Simulation summary

WC run on γ-MnS (P6_3mc), at 3 GPa (remark: not the ground state; doubtful: differences from other cells or methods may come from unequal k-meshes, smearings or other settings) finished: maximum local spin moment = 3.968 μB, magnetocrystalline anisotropy energy (positive for an easy axis) = -0.001 meV/atom, E_MCA/V (easy axis positive) = -0.008 MJ/m³, orbital moment of the most magnetic element = 0.014 μB; vs observed: MnS (wurtzite, P63mc) at ambient pressure: ordered moment = 5 μB (for Mn)
PET-OMat-S (machine-learned potential) run on CF-type CaAl2O4 finished: volume = 9.7 Å3/atom; vs observed: CaAl2O4 (P21/c): volume = 12.73 Å³/atom (diffraction)
PET-OMat-S (machine-learned potential) run on monoclinic Mn4Bi3 (C2/m) finished: softest optical mode frequency at q = 0 (negative if unstable) = 38.80 cm^-1
M06 run on monoclinic Cd2Ge2PAs3 (C2), on the lattice of Hg2Ge2PAs3 finished: computed lowest direct bandgap = 1.158 eV
r2SCAN+D4 run on monoclinic Cd3BiCl3 (Pm) (remark: doubtful: the cells may differ in a second way, such as a distortion that only some of them made, so their differences needn't come from the stated change) finished: computed lowest direct bandgap = 0.847 eV
PBEsol run on wurtzite HgTe (P6_3mc) finished: volume = 34.6 Å3/atom; vs observed: HgTe (F-43m): volume = 33.85 Å³/atom (diffraction)
r2SCAN run on hexagonal Ca3PdGa3Ge2 (P-62m) finished: formation energy per atom = -0.69 eV atom⁻¹
PBEsol run on CuAl3 (P63/mmc) finished: density of states within about 0.2 eV of the Fermi energy = 0.400 states/eV per atom
PBEsol+DMFT run on hexagonal Ti2SnN (P6_3/mmc), -1% biaxial strain in the (0001) plane finished: computed electronic band gap = 0.00 eV
SOGGA run on orthorhombic Co2PtCu (Pmmm) finished: density of states within about 0.2 eV of the Fermi energy = 1.092 states/eV per atom, Fermi-surface average of vF = 2.650 10⁵ m/s, spin polarization ratio near the Fermi energy = -69.95 %, maximum local spin moment = 1.701 μB, magnetocrystalline anisotropy energy (positive for an easy axis) = 0.306 meV/atom, E_MCA/V (easy axis positive) = 4.137 MJ/m³
LDA run on tetragonal Ta2Mn4GeSi (P4/mmm) finished: magnetization M = 0.00 μB/atom
PBEsol run on tetragonal Mn3Ni (I4/mmm) finished: volume = 10.6 Å3/atom
optPBE-vdW run on Mg5Zn3 (Cmmm) finished: density of states within about 0.2 eV of the Fermi energy = 0.366 states/eV per atom
r2SCAN run on tetragonal AgSc3As2Te2 (P-4m2), on the lattice of AgIn3As2Te2 finished: computed lowest direct bandgap = 1.237 eV
PBEsol+DMFT run on NbS2 (R-3m), -3% uniaxial strain along [11-20] finished: highest long-lived on-site d-electron moment in the paramagnetic (PM) phase = 0.133 μB, largest equal-time local magnetic moment of any d shell = 1.674 μB, QP mass enhancement = 1.104
PBEsol run on monoclinic Sr2CoIn2O6 (C2/m) finished: formation energy per atom = -1.61 eV atom⁻¹